{"formula": "Pd4AuAgSn4", "sg": "Pm", "case": "sheared by +3% between the [100] and [010] axes", "xc": "optB88-vdW", "DOS near E_F (about ±0.2 eV) [states/eV per atom]": 0.342}
{"formula": "willemite-II Si3N4", "xc": "PET-OMAD-S (machine-learned potential)", "G_VRH [GPa]": 141.3, "modulus of elasticity (Hill average) [GPa]": 356.8, "energy relative to the P63/m phase [meV/atom]": 80.62, "observed": "Si3N4 (hexagonal): Young's modulus = 310 GPa; Si3N4 (phase not stated): shear modulus = 121 GPa (ceramic, 298 K, extrapolated to zero porosity)"}
{"formula": "Ti2AlSn", "sg": "P6_3/mmc", "xc": "WC", "DOS near E_F (about ±0.2 eV) [states/eV per atom]": 0.879}
{"formula": "Mg3Mn18Sn7", "sg": "R3", "xc": "DFT (PBE)", "maximum site-projected spin moment [μ_B]": 3.020}
{"formula": "NaKCoF4", "sg": "I4mm", "case": "in the unit cell of NaKMnF4", "xc": "DFT (PBEsol)", "magnetization M [μ_B/atom]": 0.43}
{"formula": "Hf2TiGeO8", "sg": "P2", "case": "-1.5% uniaxial strain along [001]", "xc": "DFT (r2SCAN)", "strain energy [meV/atom]": 1.258, "σ (uniaxial, tension positive) [GPa]": -1.837}
{"formula": "cubic BaZrO3", "sg": "Pm-3m", "case": "under an applied pressure of 3 GPa", "xc": "hybrid DFT (HSE06)", "calculated minimum direct band gap [eV]": 4.954, "observed": "BaZrO3 (cubic perovskite, Pm-3m) at ambient pressure: smallest direct gap = 4.86 eV (UV-visible transmittance)"}
{"formula": "ordered In0.75Ga0.25Te", "sg": "I422", "case": "biaxially strained by +1.5% in the (001) plane", "xc": "DFT-LDA", "volume [Å³/atom]": 29.0}
{"formula": "Hf3ZrNb2N6", "sg": "P3m1", "xc": "DFT (PBEsol)", "calculated E_gap [eV]": 0.00}
{"formula": "CaIn2P2", "sg": "P6_3/mmc", "case": "in the unit cell of SrIn2P2", "xc": "RPBE", "lowest q = 0 optical phonon frequency ν_opt (minus sign if imaginary) [1/cm]": 37.26}
{"formula": "face-centered cubic Co", "xc": "LDA (VWN)", "magnetization M [μ_B/atom]": 1.62, "observed": "saturation moment per atom = 1.8 μB (fcc)"}
{"formula": "Al2NP", "sg": "P-6m2", "xc": "MACE-MPA-0+D3(BJ) (machine-learned potential)", "remark": "without LO-TO splitting", "ω_max(Γ) [1/cm]": 699}
{"formula": "W3Nb3PtAg", "sg": "Pmmm", "xc": "PET-MAD-S 1.6 (machine-learned potential)", "volume [Å³/atom]": 16.7}
{"formula": "Cs2KInI6", "sg": "Fm-3m", "xc": "DFT (r2SCAN)", "volume [Å³/atom]": 48.8}
{"formula": "LiAgClBr", "sg": "P4/mmm", "xc": "DFT (PBE)", "ΔE_f [eV/atom]": -1.04}
{"formula": "LuScSi2O7", "sg": "C2/c", "xc": "SevenNet-l3i5 (machine-learned potential)", "ΔE_f [eV/atom]": -3.21}